First-principles data

When PdCo2Pt5Ni2 in P2/m is calculated with PBEsol, the net magnetization is 0.70 μB/atom. We ran r²SCAN on BaYCo2O5 in P4/mmm (spins alternating (001) planes) and found that its lattice parameter a is 3.842 Å, its unit-cell parameter c is 7.570 Å, its calculated density is 6.302 g/cm3 and its mean nearest-neighbour distance is 2.093 Å. Experiment gives BaYCo2O5 (P4/mmm) a = 3.891, c = 7.499 Å (diffraction). We ran HSE06 on Cu$_{3}$Se$_{2}$ in #155 (biaxial ε$_{∥}$ = +1.2%, (0001) plane) and found that its computed band-gap energy is 0.00 eV. We ran MACE-MPA-0 (machine-learned potential) on Hf$_{4}$IrNi$_{3}$ in #166 and found that its lowest Γ-point phonon frequency excluding acoustic modes (imaginary reported as negative) is -43.06 1/cm. When Ag2CdZn3Ga2S8 in P1 (-3% uniaxial strain along [010]) is calculated with HSE06, the computed band-gap energy is 2.66 eV. When trigonal BaSi$_{2}$ in #164 is calculated with r²SCAN, the average volume per atom is 25.5 Å3/atom. In the lab, it shows a volume of 25.20 Å³/atom (diffraction). When Ag$_{3}$Zn$_{6}$Ga$_{2}$BO$_{12}$ in #23 is calculated with CHGNet 0.3.0 (machine-learned potential), the average volume per atom is 12.3 Å3/atom. We ran SCAN+rVV10 on Pb$_{2}$Sn$_{2}$HgS$_{5}$ in #8 and found that its electron band mass is 0.31 m0. When CH4N2O in P21212 is calculated with vdW-DF3-opt2, the electron band mass is 0.92 m0. When La2Ir3GaSi4 in P-4m2 (at 1.5 GPa) is calculated with PET-OMat-S (machine-learned potential), the average volume per atom is 18.0 Å3/atom. We ran SCAN+rVV10 on Cr6SnSi in P3 (remark: doubtful: it includes the strain energy of another functional's geometry) and found that its E − E(Pm$\bar{3}$ ordering) is -1.430 meV/atom. When Fe$_{2}$Co$_{7}$Pt$_{3}$ in #8 (biaxial ε$_{∥}$ = -3%, (001) plane) is calculated with PET-OMat-S (machine-learned potential), the strain energy E$_{s}$ is 19.95 meV/atom and the average in-plane stress (σ$_{xx}$ + σ$_{yy}$)/2 (tensile > 0) is -9.384 GPa.